Computed values

| Formula | Space group | Functional | Remark | Volume per atom [Å^3/atom] | experiment |
|---|---|---|---|---|---|
| monoclinic HfSn7B4N4 | Cm | PET-OMat-S (machine-learned potential) | - | 17.2 | - |
| monoclinic In3GaTeSeS2 | Pm | PET-OMAD-S+D3(BJ) (machine-learned potential) | doubtful: it relaxed to a cell whose proportions differ from the given one's by over 8% | 23.0 | - |
| tetragonal Ba2AgSbO6 | I4/m | hybrid DFT (HSE06) | - | 14.5 | - |
| Hf5Zr3N4 | Cm | DFT (PBEsol) | - | 15.5 | - |
| monoclinic ZrAg5 | C2/m | EAM (force field) | - | 18.0 | - |
| tetragonal ScHfPd6 | P4/mmm | MACE-MPA-0 (machine-learned potential) | - | 16.3 | - |
| orthorhombic Nb3Ge | Cmcm | hybrid DFT (HSE06) | - | 16.9 | Nb3Ge (Pm-3n): volume = 17.25 Å³/atom (diffraction) |
| monoclinic Cu2Al2S3Te | C2 | DFT (PBEsol) | - | 20.0 | - |
| Y3Zn2Ga | C2/m | hybrid DFT (HSE06) | - | 23.0 | - |
| monoclinic BaCdTiSe4 | P2_1/m | DFT (PBEsol) | - | 27.5 | - |
| orthorhombic CaO2 | Immm | DFT (r2SCAN) | - | 12.7 | - |
| hexagonal Mg3Y3Au2Ag | P-62m | rMS-RPBEl | - | 23.2 | - |
| Lu8CNO6 | Fm-3m | MACE-MPA-0 (machine-learned potential) | - | 13.2 | - |
| tetragonal Ti4TaRu5 | P4/mmm | MACE-MPA-0 (machine-learned potential) | - | 14.8 | - |
| monoclinic Pb4SeS2 | C2/m | SevenNet-l3i5 (machine-learned potential) | - | 29.7 | - |
| monoclinic YP5 | P2_1/m | DFT (PBEsol) | - | 19.5 | - |